Simulation summary

| Crystal | Space group | Case | Theory | Result | lab value |
|---|---|---|---|---|---|
| HfWS4 | R3m | - | vdW-DF | D(E) averaged from about 0.2 eV below to about 0.2 eV above EF 0.138 states/eV per atom | - |
| zinc-blende InP | F-43m | +0.5% biaxial strain in the (001) plane | Vashishta (force field) | volume per atom 25.4 Å3/atom | unstrained InP (F-43m): volume 25.03 Å³/atom (diffraction) |